First-principles data

PBEsol predicts that TiSiC₂ (P6₃mc) has a hole eff. mass (directional harmonic avg.) of 0.736 m_0, a Voigt–Reuss–Hill shear modulus of 76.32 GPa, an E_Hill of 201.5 GPa, an elastic constant C11 of 343.1 GPa and an elastic constant C12 of 123.9 GPa.

r²SCAN gives In₂GaAs₂P (Cm) a hole eff. mass (directional harmonic avg.) of 0.100 m_0.

rVV10 predicts that CoC₂N₂S₂ (P-1) has a hole eff. mass (directional harmonic avg.) of 1.410 m_0, a Voigt–Reuss–Hill shear modulus of 13.59 GPa, an E_Hill of 35.49 GPa, a maximum zone-centre vibrational frequency of the computational cell of 2112 cm-1, a largest local spin magnetic moment μ_spin of 0.871 Bohr magnetons and a ν_VRH of 0.306. In the lab, CoC2N2S2 (C2/m) shows an ordered moment of 3.018 μB (for Co, 1.5 K, powder neutron diffraction).

r²SCAN gives LiCuInAlSe₄ (I-4) a hole eff. mass (directional harmonic avg.) of 0.711 m_0, a maximum zone-centre vibrational frequency of the computational cell of 380.6 cm-1 and an energy of mixing ΔE_mix (reference states: Cu₂InAlSe₄ and Li₂InAlSe₄, both in space group I-4) of 7.471 meV per atom.

r²SCAN gives Cs₂Au₂Te₅Se (C2) a hole eff. mass (directional harmonic avg.) of 0.658 m_0, a maximum zone-centre vibrational frequency of the computational cell of 187.3 cm-1 and an energy of mixing ΔE_mix (reference states: CsAuSe₃ and CsAuTe₃, both in space group C2/c) of 6.638 meV per atom.

r²SCAN+D3(BJ) gives CaZnSe₂ (R-3m) a hole eff. mass (directional harmonic avg.) of 0.421 m_0.

HSE06 gives RbCs₂K₂F₅ (C2/m) (remark: doubtful) a hole eff. mass (directional harmonic avg.) of 5.295 m_0.

PBEsol predicts that TaNS (C2/m) (remark: doubtful: it relaxed to a cell whose proportions differ from the given one's by over 8%) has a hole eff. mass (directional harmonic avg.) of 1.083 m_0, a Voigt–Reuss–Hill shear modulus of 15.84 GPa, an E_Hill of 41.43 GPa, a ν_VRH of 0.308 and a polycrystalline longitudinal elastic wave velocity vl of 2.918 km/s.

PBEsol gives In3Al2P2As3 (R3m) a hole eff. mass (directional harmonic avg.) of 0.126 m_0.

PBEsol predicts that MgZn4Se3Te2 (R3m) has a hole eff. mass (directional harmonic avg.) of 0.237 m_0, a Voigt–Reuss–Hill shear modulus of 22.17 GPa, an E_Hill of 58.50 GPa, an elastic constant C11 of 90.68 GPa and an elastic constant C12 of 38.27 GPa.

LDA predicts that CdPb₃SSeTe₂ (Cm) has a hole eff. mass (directional harmonic avg.) of 0.077 m_0, a Voigt–Reuss–Hill shear modulus of 21.39 GPa, an E_Hill of 53.54 GPa, a ν_VRH of 0.252 and a polycrystalline longitudinal elastic wave velocity vl of 2.862 km/s.

PBEsol gives Ga₃AlAsSb₂P (Pm) (remark: doubtful: the gap is so narrow that the bands may be inverted) a hole eff. mass (directional harmonic avg.) of 0.269 m_0.